Calculations on Au6CdSe6Zr (R3) with PET-MAD-S 1.6 (machine-learned potential) yield a bulk modulus B0 of 31 GPa. With DFT (PBE), we obtain for AgCd3CoRu3 (P4mm) a formation energy from the elements of 0.4 eV per atom. With DFT (PBE), we obtain for Ge2HfO6Ti (P4/mmm) (remark: doubtful) a reciprocal of the direction-averaged inverse hole effective mass of 1.636 mₑ. Calculations on Ba2O6TiZr (Pmm2) (uniaxial [001] strain of +0.75%) with DFT (r2SCAN) (remark: doubtful) yield a reciprocal of the direction-averaged inverse hole effective mass of 1.349 mₑ. Calculations on Br3Cl3Cs2Zr (R3m) (at 3 GPa) with hybrid DFT (HSE06) yield a calculated lowest direct band-gap energy E_dir of 3.841 eV. With Tersoff (force field), we obtain for α-quartz SiO2 (P3221) an average volume per atom of 14 A^3/atom. In experiments on SiO2 (P3221), the volume is 12.58 Å³/atom (298 K, diffraction). Calculations on WMoS4 (Pm) with PBE+D3(BJ) yield a reciprocal of the direction-averaged inverse hole effective mass of 0.668 mₑ. Calculations on Cr6Ga6Lu (P6/mmm) with DFT (PBE) yield a formation energy from the elements of -0.1 eV per atom. Calculations on Pt6GeSi2 (P-6) (at 9 GPa) with SCAN yield a density of states within about 0.2 eV of the Fermi energy of 0.197 states/eV per atom. Calculations on orthorhombic GeN2Zn (-1% (100) biaxial strain) with PET-OMat-S (machine-learned potential) yield an energy relative to the unstrained structure of 2.516 meV per atom and a ⟨σ∥⟩ (tension positive) of -3.444 GPa. With DFT (PBE), we obtain for FeCo (R-3m) a magnetic moment of 2.0 μB/atom. In experiments on FeCo (CsCl type (B2), Pm-3m), the saturation moment per atom is 2.35 μB (atomically ordered). With PBEsol+D3(BJ), we obtain for CuLiS (F-43m) an average volume per atom of 13 A^3/atom.